First-principles data

crystal; space group; measured; method; remark; highest Γ-point phonon frequency [cm-1]
monoclinic lutetium oxyhydroxide; P21/m; -; HSE06; without LO-TO splitting; 3880
Cu2SiSe3; Cc; -; r2SCAN+D4; without LO-TO splitting; 435
Ba2Al6O11; Pnnm; -; PBE0; without LO-TO splitting; 939
RbNb2PSe10; Pc; -; HSEsol; without LO-TO splitting; 493
yttrium gallium garnet (Y3Ga5O12); -; -; r2SCAN; without LO-TO splitting; 750
monoclinic NbFeCa2O6; P21/c; -; r2SCAN; without LO-TO splitting; 784
Zr3TiGe4O12; Pm; -; r2SCANh; without LO-TO splitting; 789
triclinic Ti12Na2O25; P1; -; HSE06; without LO-TO splitting; 975
tetragonal SnCd2SiP4; I-4; -; r2SCANh; without LO-TO splitting; 464
rhombohedral Lu4Ba3O9; R32; -; r2SCAN0; without LO-TO splitting; 708
cadmium tin phosphide chalcopyrite; -; -; HSEsol; without LO-TO splitting; 361
tetragonal barium orthogermanate; I4/mmm; -; r2SCAN0; without LO-TO splitting; 566
trigonal MnZn3S4; P3m1; -; r2SCAN; without LO-TO splitting; 341
monoclinic SnTi3O8; P2/m; -; r2SCANh; without LO-TO splitting; 817
double perovskite Sc2MnNiO6; -; -; r2SCAN; without LO-TO splitting; 682
Hf3Ni3Sb4; I-43d; -; r2SCAN; without LO-TO splitting; 283
diamond-cubic Ge; Fd-3m; highest zone-centre phonon = 300 cm⁻¹ (at room temperature, by Raman spectroscopy, on intrinsic Ge); r2SCAN; without LO-TO splitting; 297
Ca2YNbO6; P21/c; -; r2SCANh; without LO-TO splitting; 783
triclinic Zr5YO12; P1; -; r2SCAN; without LO-TO splitting; 715
tetragonal PdLi2F6; P42/mnm; -; r2SCAN0; without LO-TO splitting; 688
tetragonal Ti2Tb2O5S2; I4/mmm; -; HSE06; without LO-TO splitting; 897
wolframite-type manganese(II) tungstate; -; "highest zone-centre phonon = 885 cm⁻¹ (wolframite, 298 K, highest Raman-active mode, Ag; infrared modes not listed, Raman spectroscopy)"; r2SCAN+U+rVV10; without LO-TO splitting; 873
orthorhombic perovskite lanthanum scandate; -; -; HSE06; without LO-TO splitting; 673
orthorhombic Ag2BaSiS4; I222; -; r2SCAN+rVV10; without LO-TO splitting; 516
orthorhombic CdMg2Se3; Cmc21; -; r2SCAN; without LO-TO splitting; 288
tetragonal CdMgSe2; P-4m2; -; HSEsol; without LO-TO splitting; 288
rhombohedral Cs2HfB2O6; R-3m; -; r2SCAN; without LO-TO splitting; 1204
A-type lanthanum(III) oxide; -; highest zone-centre phonon = 408 cm⁻¹ (single crystal, Raman spectroscopy); r2SCANh; without LO-TO splitting; 448
orthorhombic TiBi2O5; Cmc21; -; HSEsol; without LO-TO splitting; 902
monoclinic Mg(BrO3)2·H2O; P21/c; -; r2SCAN0; without LO-TO splitting; 3749
chalcopyrite zinc silicon arsenide; I-42d; -; r2SCAN; without LO-TO splitting; 396
distorted infinite-layer FeCaO2; -; -; r2SCAN; without LO-TO splitting; 645